DFT results

stishovite (silica) (P4_2/mnm), at 16 GPa by DFT-LDA -> conduction-band effective mass 0.50 mₑ [measured: SiO2 (amorphous): electron mass = 0.5 m_e (film, tunnelling effective mass, thermally grown thin oxide, Fowler-Nordheim tunnelling)]
O2PtSn (R-3m) by GGA-PBEsol -> minimum optical phonon frequency ω_min at the Γ point (imaginary modes negative) 87.91 cm^-1
LuNiSb (F-43m), on the lattice of ScNiSb by rSCAN -> calculated minimum direct band gap 1.480 eV
L12 In3Y by GGA-PBEsol -> volume 23.8 Å3/atom [measured: volume = 24.33 Å³/atom (diffraction)]